crystal & symmetry & theory & result & experiment \\
\hline
double perovskite Ca$_2$FeReO$_6$ & - & r2SCAN+U & incompressibility 147 GPa & bulk modulus = 189 GPa (powder, 295 K, synchrotron XRD in a diamond anvil cell to about 30 GPa) \\
K$_3$Ba$_2$PaS$_6$ & C2/m & r2SCAN+rVV10 & ΔE$_{hull}$ 0.0 meV atom⁻¹; energy of cohesion 4.71 eV/atom; crystallographic density D$_x$ 3.75 g/cm3; SOC-corrected formation energy -2.005 eV/atom & - \\
Y$_2$ScCSb & P4/mmm & r²SCAN & ΔE$_f$ -0.81 eV/atom & - \\
ZrNi$_5$Si$_2$ & Immm & r²SCAN & density of states at the Fermi level 0.63 per eV per atom & - \\
MgCrRh14 & P4/mmm & r²SCAN & largest on-site spin moment (sphere-integrated) 2.76 μB & - \\
AgMnP2Se6 & C2 & r2SCAN+rVV10 & net spin moment 0.40 μ_B/atom & - \\
Ni$_3$Pd & I4/mmm & r²SCAN & ΔE$_f$ 0.04 eV/atom & - \\
C$_{12}$H$_{12}$Cl$_4$Cu$_2$N$_6$ & C2/c & HSE06 & maximum absolute site-projected moment within Cu spheres 0.68 μB & - \\